Computed values

Within r2SCAN+rVV10, CaC6 in P63/mmc (no spin) is found to have a volume of 10 Å³/atom.

CuGaO2:Mg ([Mg] = 10^18 cm⁻³, growth temperature 570 °C, anion share 1, Cu share 1) was studied in VASP (PBEsol with hybrid band edges), where its log10 of the compensating charge per cm³ equals 18.7.

Within r2SCAN+rVV10, Ta2NbPb in P4/nmm is found to have a net magnetic moment of 0.0 μB/atom.

Within r2SCAN meta-GGA, CsPt2P2 in C2/m is found to have a volume of 25 Å³/atom.

The (101) surface of ThNi in Pnma (no spin) was studied in GGA-PBE, where its work function equals 2.7 eV.

Within r2SCAN+U, rhombohedral perovskite LaCoO3 is found to have a calculated least direct gap of 1.73 eV. In experiments on it, the band gap is 0.5 eV (perovskite, low-spin state, t2g to eg gap).

Within vdW-DF-cx, BaHF in F-43m is found to have a formation energy of -2.2 eV/atom.

the ZrSeS(101) surface in P2/m was studied in r2SCAN+rVV10, where its surface energy equals 0.4 J/m2.

zircon-type ScPO4 in I41/amd was studied in r2SCAN meta-GGA, where its hole self-trapping energy equals 0.40 eV and its depth of the self-trapped hole's level equals 1.37 eV.

Within r2SCAN meta-GGA, the Li2PdH2(001) surface in I4/mmm is found to have a surface energy of 0.3 J/m2.

Within r2SCAN meta-GGA, LaPdAs in P63/mmc is found to have a density of 7.90 g/cm³, an energy above competing phases of -51 meV/atom, a cohesive energy of 5.03 eV/atom and a states at Fermi level of 0.12 per eV per atom.

Within r2SCAN meta-GGA, CaWO4 in I41/a is found to have a formation energy of -2.9 eV/atom. In experiments on it, the formation enthalpy is -392.5 kcal/mol (298 K).

Within r2SCAN meta-GGA, Sc2SnC in P63/mmc is found to have a formation energy of -0.8 eV/atom.

Within optB86b-vdW, Zr3I2Cl in Cm is found to have a volume of 27 Å³/atom.

La2GeCl2 in R-3m was studied in HSE06 hybrid DFT, where its calculated least direct gap equals 0.89 eV.

Within r2SCAN meta-GGA, BaSc2Cu3 in I4/mmm is found to have a volume of 26 Å³/atom.

the NbRuSb half-Heusler(111) surface was studied in r2SCAN+rVV10 (remark: may be polar), where its surface energy equals 2.2 J/m2.

GaN: GaN with 2 C and 1 Si added, and 1 Ga and 1 N removed, in charge state +2, structure 7f46d6 was studied in our DFT code (PBEsol), where its energy from the start equals -0.68 eV.

the CaZnSi(0001) surface in P63/mmc was studied in r2SCAN meta-GGA, where its work function equals 1.6 eV.

Within r2SCAN meta-GGA, Re2ZnAl2Si in P4mm is found to have a formation energy of -0.1 eV/atom.

FeB-type ZrGe was studied in r2SCAN meta-GGA, where its volume equals 19 Å³/atom.

Within r2SCAN meta-GGA, YTcSi in P4/nmm (without spin polarization) is found to have a volume of 19 Å³/atom.

Ni2Si in Pnma was studied in r2SCAN meta-GGA, where its density equals 7.56 g/cm³, its energy above competing phases equals -46 meV/atom, its cohesive energy equals 5.19 eV/atom and its states at Fermi level equals 0.47 per eV per atom. Measurements on it find a density of 7.44 g/cm³.

Within B3LYP, A-type Tm2SiO5 is found to have a volume of 13 Å³/atom. Experimentally, Tm2SiO5 (P21/c) has a volume of 12.20 Å³/atom (diffraction).

the SiO2(100) surface in C2/m was studied in r2SCAN+rVV10, where its surface energy equals 1.6 J/m2. As measured, SiO2 (amorphous) has a mean surface energy of 0.26 J/m² (296 K, total surface energy, anhydrous, heat of solution).

Within r2SCAN meta-GGA, LaCoAl4 in Pmma is found to have a volume of 18 Å³/atom. In experiments on it, the volume is 18.40 Å³/atom (diffraction).

antiperovskite Tb3TlC was studied in r2SCAN meta-GGA, where its formation energy equals -0.6 eV/atom.

Lu2MgSe4 in R-3m was studied in r2SCAN meta-GGA, where its density equals 6.38 g/cm³, its energy above competing phases equals 78 meV/atom and its cohesive energy equals 4.77 eV/atom.

Within RPBE, Pt/Re/Ru(0001) under +1.5% strain at 220 °C is found to have a d-band centre of -2.85 eV, a lowest exchange energy with the second layer of 0.34 eV and a CO adsorption energy of -1.01 eV.

Within VASP (PBE), GaIn3P4 on Si at +0% strain, cation first (remark: positive if it keeps its carrier in the second material) is found to have a valence band offset of 0.355 eV and a conduction band offset of -0.158 eV.

Within r2SCAN meta-GGA, the Ba2RhTaO6(10-10) surface in P-3m1 is found to have an ionization energy of 3.8 eV.

Within VASP (PBEsol with hybrid band edges), SnSe, doped with 10^18.4 cm⁻³ Na, grown at 490 °C with anion share 1 is found to have a log10 of the holes per cm³ of 19.02, an acceptor level of 0.00163 eV, a log10 of the compensating charge per cm³ of 13.93 and a supersaturation of -0.415 eV.